Ga4Se3S in P3m1
functional: r²SCAN
cell volume per atom: 24.9 A^3/atom

chalcopyrite-type zinc tin antimonide
functional: GGA-PBE
cell volume per atom: 32.7 A^3/atom

LiZnSb (lithium zinc antimonide) in #216
functional: r²SCAN
cell volume per atom: 20.4 A^3/atom

SrBaI4 in #174
functional: r²SCAN+rVV10
cell volume per atom: 39.2 A^3/atom

Cu3Te in #166
functional: rev-vdW-DF2
cell volume per atom: 16.7 A^3/atom

NiMgP2O7 in #5
functional: r²SCAN+U
cell volume per atom: 10.6 A^3/atom

Dy2SeS2 in #62
functional: GGA-PBE
cell volume per atom: 27.4 A^3/atom

LiBO2 (lithium metaborate) in #36
functional: r²SCAN
cell volume per atom: 9.2 A^3/atom
experiment: LiBO2 (P21/c): volume 9.26 Å³/atom (diffraction)

KBiP2O7 in P1
functional: r²SCAN
cell volume per atom: 15.4 A^3/atom

Be2Pd2Rh in #139
functional: r²SCAN
cell volume per atom: 11.7 A^3/atom

NiTi3 in #121
functional: r²SCAN
cell volume per atom: 15.4 A^3/atom

SrAg2GeS4 in #121
functional: r²SCAN+rVV10
cell volume per atom: 22.1 A^3/atom

LaNiBN in P4/nmm
functional: GGA-PBE
cell volume per atom: 13.1 A^3/atom
experiment: volume 13.29 Å³/atom (diffraction)

ZnCuLaAs2 in #8
functional: r²SCAN+rVV10
cell volume per atom: 20.9 A^3/atom

CsIO4 in I41/amd
functional: r²SCAN
cell volume per atom: 22.1 A^3/atom
experiment: CsIO4 (Pnma): volume 21.20 Å³/atom (diffraction)

Cs3LiAg2Bi2 in C2/m
functional: r²SCAN+rVV10
cell volume per atom: 38.2 A^3/atom